First-principles data

SevenNet-l3i5 (machine-learned potential) gives Ag2AcLaSe4 (P2/m) an average volume per atom of 26.8 Å3/atom.
In the lab, unstrained SrTiO3 (Pm-3m) shows a volume of 11.85 Å³/atom (diffraction). vdW-DF-cx gives strontium titanate (R-3) (under biaxial strain of +1.5% in the (10-10) plane) an average volume per atom of 13.4 Å3/atom.
r²SCAN+D3(BJ) gives WNbS2Se2 (P3m1) an average volume per atom of 19.9 Å3/atom.
CHGNet 0.3.0 (machine-learned potential) predicts that BaNi2P2 (I4/mmm) has an average volume per atom of 18.5 Å3/atom.
OFR2 gives BaHfAs2 (R-3m) an average volume per atom of 25.8 Å3/atom.
GGA-PBEsol predicts that MnCo (Pmma) (under an applied pressure of 8 GPa) has an average volume per atom of 9.8 Å3/atom.
HSE predicts that ordered Ga0.25Al0.75P0.75Sb0.25 (Cm) (-3% [010] uniaxial strain) has an average volume per atom of 22.1 Å3/atom.
PBEsol+D3 predicts that Cs3SbF6 (R3) has an average volume per atom of 22.6 Å3/atom.
HISS predicts that Ce4Mn4SiGe3 (I4mm) (at 20 GPa) has an average volume per atom of 16.3 Å3/atom.
GGA-PBEsol gives SrNiSi (P4/nmm) (-1% biaxial strain in the (001) plane) an average volume per atom of 22.3 Å3/atom.
r²SCAN predicts that LaCoNiGa5 (Imm2) has an average volume per atom of 16.8 Å3/atom.
BEEF-vdW gives ordered PbSbO2Br0.5Cl0.5 (Amm2) (+0.8% [001] uniaxial strain) an average volume per atom of 20.8 Å3/atom.
PET-OMat-S (machine-learned potential) predicts that HfV5 (Cmmm) has an average volume per atom of 14.9 Å3/atom.
r²SCAN+D3(BJ)-ATM gives cesium hexachloroantimonate (R-3) (under biaxial strain of +2.4% in the (0001) plane) an average volume per atom of 30.8 Å3/atom.
rev-vdW-DF2 predicts that SrPt2ZnAl (I-4m2) has an average volume per atom of 19.8 Å3/atom.
MACE-MPA-0 (machine-learned potential) predicts that MgSbSe2I (C2/m) (-0.8% uniaxial strain along [100]) has an average volume per atom of 28.8 Å3/atom.
HSE gives MgCaO2 (R-3m) an average volume per atom of 11.5 Å3/atom.
r²SCAN gives MgAg2SiS4 (Pmn2_1) an average volume per atom of 21.6 Å3/atom.
PET-OMat-S (machine-learned potential) gives TaMo2N3 (R32) an average volume per atom of 10.4 Å3/atom.
HSE predicts that NbCuCo4 (F-43m) has an average volume per atom of 12.7 Å3/atom.
MS-B86bl predicts that YSc2InN (P4/mmm) (-0.75% uniaxial strain along [110]) has an average volume per atom of 19.5 Å3/atom.
HISS gives MgV2Se4 (C2/m) (remark: doubtful: a missing or small moment may come from starting with too little spin, or none) an average volume per atom of 18.9 Å3/atom.
HSE gives TiWCrC3 (P3m1) an average volume per atom of 9.8 Å3/atom.
GGA-PBEsol gives CdSnS3 (Pnma) an average volume per atom of 21.3 Å3/atom.
optPBE-vdW predicts that SrCa5P3At3 (Cm) (under an applied pressure of 6 GPa) has an average volume per atom of 28.0 Å3/atom.
MACE-MPA-0 (machine-learned potential) gives ordered SrMo0.5W0.5O3 (P-1) an average volume per atom of 13.6 Å3/atom.
PET-MAD-S 1.6 (machine-learned potential) predicts that molybdenum dinitride (P-6m2) (under an applied pressure of 2.5 GPa) has an average volume per atom of 9.2 Å3/atom.
rVV10 gives H2SeCl (P1) an average volume per atom of 19.1 Å3/atom.
SCAN predicts that ordered BeMgS0.5Te1.5 (P-4m2) has an average volume per atom of 25.1 Å3/atom.
DFT-LDA gives Al5Sb3O3 (Pmm2) an average volume per atom of 22.1 Å3/atom.
SOGGA predicts that Sc4Au3In (R-3m) has an average volume per atom of 19.4 Å3/atom.
GGA-PBEsol predicts that Si3C2 (Cm) (under biaxial strain of +1.6% in the (001) plane) has an average volume per atom of 12.0 Å3/atom.